Calculations on AlB2N2P (space group P3m1) with MACE-MPA-0 (machine-learned potential) (remark: without LO-TO splitting) yield a highest-frequency Γ mode without LO–TO splitting of 806 cm^-1. With DFT (PBEsol), we obtain for Sn4NiAu3 (space group P-3m1) a computed band-gap energy of 0.00 eV. As measured, FeBiO3 (perovskite) has a saturation moment per atom of 0.01 μB (in a saturating field, 5 K, weak ferromagnetism of canted antiferromagnet, epitaxial film, SQUID magnetometry). With rev-vdW-DF2, we obtain for tetragonal FeBiO3 ((001) plane strained biaxially by -1.5%) a net magnetization of 0.00 Bohr magnetons per atom. With DFT (PBE), we obtain for AlGa2LuO6 (space group Cm) ((001) plane strained biaxially by +1.5%) a unit-cell parameter a of 12.91 Å, a unit cell dimension b of 3.205 Å, a cell length c of 5.918 Å, a crystallographic density Dx of 6.088 g/cm3, an average distance from each atom to its closest neighbor of 1.877 Å and a shortest O–neighbor distance in the first coordination shell of 1.763 Å. Calculations on ordered In0.25Ga0.25Al0.5P (space group Cm) ((001) plane strained biaxially by -1.5%) with GFN1-xTB (tight binding) yield an energy difference ΔE with respect to the unstrained lattice of 3.763 meV/atom and a mean in-plane stress (negative in compression) of -1.797 GPa. Calculations on In2Mn6CN (space group P4/mmm) ((001) plane strained biaxially by -1.5%) with DFT-LDA yield a computed band-gap energy of 0.00 eV. Calculations on HfZrSiO6 (space group P2) (under uniaxial strain of +4.5% in the [010] direction) with DFT-LDA yield a CBM effective mass of 0.64 mₑ. Calculations on LuH3O3 (space group P63) with MACE-MPA-0 (machine-learned potential) yield a mean atomic volume of 8.3 Å^3/atom. Experimentally, ZrAs (P63/mmc) has a volume of 20.16 Å³/atom (diffraction). With DFT (PBEsol), we obtain for rock-salt ZrAs a mean atomic volume of 19.8 Å^3/atom. Calculations on HfAl2PbO6 (space group P4/mmm) with GW (G0W0 from PBE) yield a computed direct band gap of 4.288 eV. In the lab, MnI2 (P-3m1) shows a band gap of 4.4 eV (film, 1 layer, scanning tunnelling microscopy and spectroscopy). With HSE06 hybrid DFT, we obtain for CdI2-type MnI2 (remark: not the ground state) a computed band-gap energy of 3.13 eV. With PET-OMat-S (machine-learned potential), we obtain for Cs4GaVAs4 (space group I222) a mean atomic volume of 37.5 Å^3/atom. With DFT (PBEsol), we obtain for In2Zn2CdO6 (space group R3m) (+1.6% (11-20) biaxial strain, out-of-plane dimension fixed) a CBM effective mass of 0.10 mₑ. With DFT (PBE), we obtain for an isolated sheet of Sb2Se3 an average distance from each atom to its closest neighbor of 2.856 Å, a distance between the outermost atomic planes of 6.907 Å, a unit-cell parameter a of 4.066 Å and an average nearest-neighbor distance at the 6-coordinate Sb site of 2.917 Å. Calculations on AgK2SbI6 (space group Fm-3m) with DFT (PBEsol) yield a mean atomic volume of 40.7 Å^3/atom. Calculations on Si2COS (space group Cc) (-2.4% [010] uniaxial strain, lateral dimensions fixed) with PBE0@PBE yield a computed direct band gap of 4.727 eV. Calculations on NiIrTi2Si2 (space group Pmn21) ((100) plane strained biaxially by +1.5%) with r2SCAN meta-GGA yield a mean atomic volume of 14.0 Å^3/atom. Experiment gives SiO2 (amorphous, fused quartz) a Young's modulus of 73 GPa. Experiment gives SiO2 (amorphous, glass) a shear modulus of 31 GPa. With DFT (PBE), we obtain for SiO2 (space group I41/amd) a Voigt–Reuss–Hill shear modulus of 150.3 GPa, an E_Hill of 368.1 GPa, an elastic stiffness coefficient c11 of 450.6 GPa, an elastic stiffness coefficient c12 of 107.3 GPa and an elastic stiffness coefficient c13 of 137.3 GPa. With DFT (PBEsol), we obtain for BiNaS2 (space group I41/amd) ((001) plane strained biaxially by +1%) a directional harmonic mean hole mass ⟨1/mh*⟩⁻¹ of 0.149 mₑ, an energy difference ΔE with respect to the unstrained lattice of 2.249 meV/atom and a mean in-plane stress (negative in compression) of 1.532 GPa. With WC, we obtain for an isolated sheet of B2PN (under an in-plane biaxial strain of -1.5%) an ionization potential (IP) of 4.67 eV. With DFT (PBEsol), we obtain for ordered In0.625Sc0.375N (space group Cmm2) ((010) plane strained biaxially by +0.75%) a d_max from N to its first coordination shell of 2.181 Å and a lattice strain Δd/d0 of the (010) planes of -0.645 %. As measured, AlCuO2 (R-3m) has a highest zone-centre phonon of 767.2 cm⁻¹ (rhombohedral delafossite, Raman spectroscopy). Calculations on 3R-AlCuO2 with r2SCAN meta-GGA (remark: without LO-TO splitting) yield a highest-frequency Γ mode without LO–TO splitting of 778 cm^-1. With WC, we obtain for Ta3Hf (space group Cmmm) (under uniaxial strain of -3% in the [001] direction) a density of states within about 0.2 eV of the Fermi energy of 1.480 states/eV per atom. Calculations on 2H-VTe2 with r²SCAN+rVV10 yield a N(EF) of 0.165 states/eV per atom, a spin polarization near the Fermi level of 41.60 % and a max. atomic spin moment ms of 1.211 μB.